Calculated properties

When TaNi₂ in Fd3̄m is calculated with r2SCAN, the volume is 12.6 Å³ per atom. As measured, TaNi2 (I4/mmm) has a volume of 13.23 Å³/atom (diffraction). We ran MS-B86bl on Au₂AgZn in P4/mmm (at 3 GPa) and found that its volume is 15.9 Å³ per atom. When K₄HClBr₂ in P2/m is calculated with PBEsol, the volume is 31.1 Å³ per atom. When B11 TiCu (-3% biaxial strain in the (110) plane) is calculated with HSE06, the volume is 13.6 Å³ per atom. Measurements on unstrained TiCu (P4/nmm) find a volume of 14.22 Å³/atom (diffraction). When AgCNS in Pnnm (-0.75% biaxial strain in the (001) plane) is calculated with MACE-MPA-0 (machine-learned potential), the volume is 21.6 Å³ per atom. Experiment gives unstrained AgCNS (Pnnm) a volume of 20.16 Å³/atom (diffraction). When CuGaI₄ in I4̄ is calculated with HSE06, the volume is 40.4 Å³ per atom. Experimentally, it has a volume of 35.91 Å³/atom (diffraction). We ran PET-OMat-S (machine-learned potential) on TbSc₄ in Fmmm and found that its volume is 26.0 Å³ per atom. We ran rVV10 on ZrVI₆ in P3̄1m (at 4 GPa) (remark: not the ground state) and found that its volume is 31.9 Å³ per atom. We ran PBEsol on Y3InO in Pm-3m and found that its volume is 21.0 Å³ per atom. When AlCd in P3̄m1 (4 + 4 superlattice) is calculated with PBEsol, the volume is 19.0 Å³ per atom. We ran HSE06 on KAgPbF6 in P312 and found that its volume is 19.7 Å³ per atom. We ran OFR2 on WSi in Amm2 and found that its volume is 14.8 Å³ per atom. When CsCl-type RhIn in Pm-3m is calculated with r2SCAN, the volume is 16.4 Å³ per atom. Measurements on it find a volume of 16.32 Å³/atom (diffraction). When C₂HgN₂S₂ in C2/m is calculated with rVV10, the volume is 19.7 Å³ per atom. When it is measured, the volume is 20.12 Å³/atom (diffraction). When SrAlO₃ in Pm3̄m is calculated with HSE06, the volume is 10.9 Å³ per atom. When SrSnTeO₆ in P312 is calculated with PET-OMAD-S (machine-learned potential), the volume is 14.9 Å³ per atom.